r2SCAN gives InTiO3 (space group P-31m) a formation energy of -2.60 eV per atom.
r2SCAN+rVV10 predicts that rock-salt scandium bismuthide (space group Fm$\bar{3}$m) has a magnetic moment of 0.00 μB per atom.
r2SCAN, of the electrons alone, at long wavelengths predicts that Cs$_2$RbBiF$_6$ (cesium rubidium bismuth fluoride) (space group Fm$\bar{3}$m) has a refractive index of 1.500 and a birefringence of 0.000.
r2SCAN predicts that Ta3CN (space group P3m1) has a formation energy of -0.83 eV per atom.
r2SCAN gives BeThB$_2$O$_6$ (space group Pca2$_1$) a volume of 8.7 Å³ per atom.
PBE predicts that CaCdGe (calcium cadmium germanide) (space group P4/nmm) has a magnetic moment of 0.00 μB per atom.
phonons alone in PBEsol, at 300 K predicts that CaNiBN (space group P4/nmm) has a mean free path of electrons at 300 K of 12.4 nm.
r2SCAN gives TiH (space group P63/mmc) (remark: the magnetic order is undecided) a largest atomic moment of 0.29 μB, a magnetisation of 0.32 T, a size of the spin polarisation at Fermi level of 10 % and a lead of parallel spins over the best other order of 2.4 meV per magnetic atom.
r2SCANh gives Mg$_2$OsH$_6$ (magnesium osmium hydride) (space group R$\bar{3}$) a calculated least direct gap of 4.61 eV and a density of 5.57 g/cm³.
r2SCAN predicts that Y$_2$BeN$_2$S (space group R$\bar{3}$m) has a formation energy of -1.84 eV per atom.
r2SCAN gives Na$_2$MgSi (sodium magnesium silicide) (space group P6$_3$/mmc) a calculated Kane energy of the transition across the least direct gap of 4.26 eV and a calculated height of the onset of absorption above the band gap of 0.51 eV.
r2SCAN+D4 predicts that 3R-MoS2 (space group R3m) has a magnetic moment of 0.00 μB per atom.
r2SCAN predicts that Na$_2$Sr$_2$Ti$_4$VSi$_2$O$_{16}$(PO$_4$) (space group C2) has an electronic permittivity of 4.15, a lowest optical vibration at Γ of 60 cm⁻¹, a highest vibration at Γ, with the longitudinal shift of 1078 cm⁻¹ and a mean frequency of the polar vibrations of 120 cm⁻¹.
r2SCAN gives delafossite CuAlO2 (space group R-3m) a mean hole mass in r2SCAN of 2.40 mₑ, a density-of-states mass of the electrons of 0.84 mₑ, an electron mass in the lightest direction of 0.39 mₑ, an electron mass in the heaviest direction of 1.30 mₑ, an electrons' distance to the next band at their edge of 4.58 eV and a density-of-states mass of the holes of 17.53 mₑ. In experiments on it, the hole mass is 0.6 m_e (delafossite 3R, single crystal, in the basal plane, 300 K, ARPES).
r2SCAN, of the electrons alone, at long wavelengths gives lithium zinc arsenide (space group P4/nmm) a refractive index of 3.194 and a birefringence of 0.473.
r2SCAN+rVV10 gives Ni$_6$SnSe$_2$ (nickel tin selenide) (space group I$\bar{4}$m2) a share of sunlight that a flat surface absorbs of 37 %, a plasmonic quality −ε1/ε2 at 633 nm of 0.68, a reflectance at 633 nm of 66 %, a transmittance of daylight through a film 10 nm thick of 34 %, a contrast of the reflectance between polarisations at 633 nm of 2 points and a ratio of the second-greatest to the greatest of the three principal plasma energies of 1.
optB86b-vdW gives KHgF3 (space group R3c) a volume of 17.6 Å³ per atom. In the lab, KHgF3 (Cmmm) shows a volume of 17.15 Å³/atom (diffraction).
r2SCAN, from the Fermi surface gives ScFeB$_2$ (scandium iron boride) (space group Pnma) a mean plasma frequency of 1.36 eV.
the Bethe-Salpeter equation (on r2SCAN's bands) predicts that CaHCl (space group P63/mmc) has a binding energy of the lowest singlet exciton by the Bethe-Salpeter equation of 0.449 eV, a separation of the lowest singlet from the first that isn't dark of 201 meV and a height of the lowest singlet exciton above the lowest triplet of 45.5 meV.
r2SCAN+rVV10 gives K$_3$F$_7$ (potassium fluoride) (space group C2/m) a formation energy of -1.86 eV per atom.
r2SCAN+rVV10 predicts that Sc4NaSe5 (space group R-3m) has a width of the hyperbolic range of photon energy of 0.00 eV, a chroma C* of 7, a lightness L* of 45, a redness a* of 2, a yellowness b* of -7 and a least plasma energy over polarisations of 1.39 eV.
PBEsol with the coupling to phonons gives the Ba-Au compound BaAu (space group Pm$\bar{3}$m) a Sommerfeld coefficient γ of 5.68 mJ/(mol K²).
DD-RSH-CAM with spin-orbit coupling gives ZnGaSiAs$_3$ (space group Cm) a calculated band gap of 0.91 eV.
r2SCAN predicts that AgZn$_2$AlO$_4$ (silver zinc aluminum oxide) (space group I$\bar{4}$2m) has a density of 5.65 g/cm³ and a cohesive energy of 4.41 eV/atom.